We ran r²SCAN on TiCr2 (Fd-3m) (+2.25% shear strain between [001] and [110]) and found that its avg. NN distance r$_{NN}$ is 2.533 Å, its d$_{min}$(Cr–first shell) is 2.393 Å and its first-shell Cr bond distance (max.) is 2.431 Å. When ordered Hg$_{0.25}$Zn$_{0.75}$Se$_{0.25}$Te$_{0.75}$ (No. 25) is calculated with LDA, the mean atomic volume is 27.3 Å³/atom. We ran GGA-PBEsol on BiCuS$_{2}$ (No. 166) and found that its mean atomic volume is 26.7 Å³/atom. In experiments on BiCuS2 (Pnma), the volume is 21.85 Å³/atom (diffraction). When tetragonal O$_{3}$PbTi (+1% biaxial strain in the (110) plane) is calculated with r²SCAN (remark: doubtful), the κ$_{l}$,avg (300 K) is 5.212 W m-1 K-1, the lattice contribution to the c-axis thermal conductivity at room temperature is 3.697 W m-1 K-1 and the average κ$_{L}$ at room temperature (isotopically pure) is 5.224 W m-1 K-1. Experimentally, unstrained O3PbTi (P4mm) has a thermal conductivity of 2 W/(m K) (single crystal) and a thermal conductivity of 5.03 W/(m K) (300 K). When AuLuO$_{2}$ (No. 166) is calculated with GGA-PBEsol, the C$_{33}$ is 324.1 GPa, the C$_{44}$ is 10.34 GPa and the Voigt-Reuss-Hill Poisson ratio ν$_{VRH}$ is 0.390. When Al$_{3}$NP$_{2}$ (No. 156) (-3% biaxial strain in the (0001) plane) is calculated with r²SCAN, the mean atomic volume is 16.1 Å³/atom. When Sr2Mg2CdAgSn4 (C222) is calculated with HSE, the bulk modulus is 45 GPa. When Al$_{3}$BSb$_{4}$ (No. 160) is calculated with r²SCAN+D4, the mean density of states in a window of roughly ±0.2 eV centred on E$_{F}$ is 0.031 states/eV per atom. When Zn5STe4 (R3m) is calculated with PET-MAD-S 1.6 (machine-learned potential), the frequency of the lowest Γ-point optical mode (negative values denote imaginary frequencies) is 32.72 1/cm. We ran PET-MAD-S 1.6 (machine-learned potential) on ordered In$_{0.6}$Ga$_{0.4}$As$_{0.2}$P$_{0.8}$ (No. 160) and found that its formation enthalpy is -0.38 eV per atom. We ran GGA-PBEsol on ordered NaLiS$_{0.5}$Se$_{0.5}$ (No. 99) and found that its bulk modulus is 34 GPa. We ran GGA-PBEsol on GeNi$_{2}$Zn (No. 123) and found that its formation enthalpy is -0.27 eV per atom. When CuInSn (No. 166) is calculated with PBEsol+D3(BJ) (remark: doubtful: it includes the strain energy of another functional's geometry), the formation enthalpy is -0.03 eV per atom. When L11 PtPd (R-3m) is calculated with r²SCAN, the mean density of states in a window of roughly ±0.2 eV centred on E$_{F}$ is 1.817 states/eV per atom and the average v$_{F}$ is 3.516 10⁵ m/s. When KSSe$_{2}$Sn (No. 2) is calculated with LDA, the hole effective mass (harmonic mean over directions) is 1.222 mₑ. We ran r²SCAN+D3(BJ) on Hf$_{2}$SSe$_{5}$Sn (No. 156) (+2.4% uniaxial strain along [11-20], other dimensions held) and found that its strain energy per atom is 5.454 meV/atom and its uniaxial normal stress (compression negative) is 2.814 GPa. When CaPtGa (P63/mmc) is calculated with HSE, the computed VBM–CBM gap is 0.00 eV. We ran vdW-DF2 on Pb$_{2}$SSe$_{2}$Sn (No. 164) and found that its formation enthalpy is -0.74 eV per atom. We ran r²SCAN on As$_{2}$Mg$_{4}$PRb (No. 123) and found that its computed smallest direct gap is 1.772 eV. When double perovskite Ca$_{2}$LaO$_{6}$Ta is calculated with GGA-PBEsol, the hole effective mass (harmonic mean over directions) is 3.205 mₑ, the G$_{Hill}$ is 62.16 GPa, the VRH Young's modulus is 161.3 GPa, the Voigt-Reuss-Hill Poisson ratio ν$_{VRH}$ is 0.297 and the isotropic aggregate V$_{P}$ is 5.995 km s⁻¹. When Pd2CuSn4 (R-3m) (at 1 GPa) is calculated with HISS, the mean atomic volume is 20.3 Å³/atom. We ran GGA-PBEsol on Na$_{3}$S$_{3}$SeTa (No. 8) (remark: doubtful) and found that its hole effective mass (harmonic mean over directions) is 2.093 mₑ. We ran GGA-PBEsol on Bi$_{6}$Ga$_{5}$In (No. 156) and found that its mean atomic volume is 32.8 Å³/atom. We ran r²SCAN-L on AgCu$_{3}$MgSc (No. 160) and found that its mean density of states in a window of roughly ±0.2 eV centred on E$_{F}$ is 0.535 states/eV per atom. We ran LDA on K2MgZrS4 (P2/m) and found that its average electron effective mass is 0.48 mₑ. We ran GGA-PBEsol on AuK$_{2}$NaO (No. 123) (remark: without LO-TO splitting) and found that its highest Γ-point phonon frequency is 403 1/cm. We ran HSE on Br$_{5}$ClCs$_{2}$Li$_{4}$ (No. 121) and found that its density ρ is 3.420 g/cc, its avg. NN distance r$_{NN}$ is 2.687 Å, its a-axis lattice constant is 6.010 Å, its lattice parameter c is 19.59 Å, its average distance d$_{avg}$ from Br to the 2 nearest atoms is 2.581 Å and its average distance d$_{avg}$ from Cl to the 2 nearest atoms is 2.401 Å. We ran PET-OMat-S (machine-learned potential) on Al$_{3}$Hf$_{4}$ (No. 191) and found that its formation enthalpy is -0.36 eV per atom. We ran LDA on Ba$_{2}$O$_{6}$RuSr (No. 87) (remark: not the ground state) and found that its net magnetic moment μ is 0.19 μB/atom. When ordered Cd$_{1.5}$Hg$_{0.5}$BeTe$_{3}$ (No. 156) is calculated with r²SCAN, the mean atomic volume is 31.0 Å³/atom. When CsKLa2O4 (P-6m2) is calculated with r²SCAN (remark: without LO-TO splitting), the highest Γ-point phonon frequency is 437 1/cm. When AgPdSc$_{2}$ (No. 225) is calculated with TPSS, the formation enthalpy is -0.55 eV per atom.